In experiments on BaZr0.5Sn0.5O3 (alloy, Pm-3m), the band gap is 4.2 eV (UV-vis diffuse reflectance at room temperature). At the HSE06 hybrid DFT level, Ba2O6SnZr (space group Fm-3m, No. 225) shows a calculated electronic band gap of 6.16 eV. At the WC level, TaSnS2Se2 (space group P2/m) shows a calculated electronic band gap of 0.00 eV. At the HSEsol level, LaO8ScTa2 (space group Cm, No. 8) shows a calculated electronic band gap of 4.91 eV. In experiments on bulk ZnGeN2 (orthorhombic, Pna21), the band gap is 3.3 eV (direct). At the DFT (PBEsol) level, the (100) surface of orthorhombic ZnGeN2 (space group Pna21) (10.9 Å film) shows a calculated electronic band gap of 1.13 eV. When bulk AlN (wurtzite, P63mc) is measured, the band gap is 6.3 eV (298 K). According to HSE06@PBE, a (10-10)-oriented surface of AlN (thickness t = 10.8 Å) has a calculated electronic band gap of 3.84 eV. When bulk MgSe (zincblende, F-43m) is measured, the band gap is 4.0 eV. At the PW91 level, the (110) surface of zinc-blende MgSe (space group F-43m) (6.3 Å film) shows a calculated electronic band gap of 2.64 eV. At the DFT-LDA level, AlAs4Ga4P (space group I-4m2, No. 119) shows a calculated electronic band gap of 0.76 eV. According to HSE06@PBE, a (11-20)-oriented surface of SSeZn2 (space group R3m, No. 160) (thickness t = 4.0 Å) has a calculated electronic band gap of 3.65 eV. According to r2SCAN meta-GGA, a (11-20)-oriented surface of AlRuW (space group P3m1, No. 156) (thickness t = 7.1 Å) has a calculated electronic band gap of 0.00 eV. At the HSE06 hybrid DFT level, the (100) surface of TaNbP2 (space group Imm2) (10.0 Å film) shows a calculated electronic band gap of 0.00 eV. In the lab, bulk Al2Cu (Al2Cu type, I4/mcm) shows a band gap of 0 eV (a metal, no gap). At the r2SCAN+D3(BJ)-ATM level, the (010) surface of Al2Cu (space group Cmcm) (17.5 Å film) shows a calculated electronic band gap of 0.00 eV. At the optB88-vdW level, the (100) surface of ε-HfH2 (space group I4/mmm) (8.7 Å film) shows a calculated electronic band gap of 0.00 eV. In experiments on bulk Ge2Hf (Cmcm), the band gap is 0 eV (a metal, no gap). According to DFT-LDA, a (001)-oriented surface of Ge2Hf (space group Cmcm, No. 63) (thickness t = 7.4 Å) has a calculated electronic band gap of 0.00 eV. According to GLLB-SC, a sheet of WMoTe4 (space group Cm) (2 layers) has a calculated electronic band gap of 1.47 eV. According to PBE+D3, GeO4Si (space group Pmmm, No. 47) has a calculated electronic band gap of 2.44 eV. Measurements on CsPbBrCl2 (alloy, Pnma) find a band gap of 2.88 eV. At the DFT-LDA level, CsPbBrCl2 (space group P4/mmm) shows a calculated electronic band gap of 1.22 eV. According to DFT (PBEsol), a (001)-oriented surface of ISbTe2 (space group Pmma, No. 51) (thickness t = 11.3 Å) has a calculated electronic band gap of 0.00 eV. Measurements on PtS2 (P-3m1) find an optical gap of 1.6 eV (nanostructure, 1 layer). According to PBE+D3(BJ), a two-dimensional (2D) nanosheet of PtS2 (space group P-3m1, No. 164) (layer number N = 1) has a calculated electronic band gap of 1.82 eV. Experiment gives bulk Bi2S3 (Pnma) a band gap of 1.3 eV (direct). At the HSE06@PBE level, a two-dimensional (2D) nanosheet of Bi2S3 (space group R-3m, No. 166) (layer number N = 1) shows a calculated electronic band gap of 1.72 eV. At the DFT (PBE) level, a (010)-oriented surface of Ge2SeSnTe2 (space group Cm, No. 8) (thickness t = 6.3 Å) shows a calculated electronic band gap of 0.76 eV. Experimentally, GeSe (Pnma) has a band gap of 1.26 eV (nanostructure, 4 layers, diffuse reflectance). According to HSE06@PBE, a two-dimensional (2D) nanosheet of alpha-GeSe (layer number N = 1) has a calculated electronic band gap of 1.59 eV. Experimentally, InGaP2 (phase not stated) has a band gap of 1.83 eV (p-type). According to DFT (PBE), the (11-20) surface of InGaP2 (space group P3m1) (8.1 Å film) has a calculated electronic band gap of 1.66 eV. In the lab, GaP (F-43m) shows a band gap of 2.35 eV (an indirect gap, at 1.3 K). At the HSE06@PBE level, GaP shows a calculated electronic band gap of 2.34 eV. At the HSE06@PBE level, CdO3Zn2 (space group Cmc2_1, No. 36) shows a calculated electronic band gap of 1.76 eV.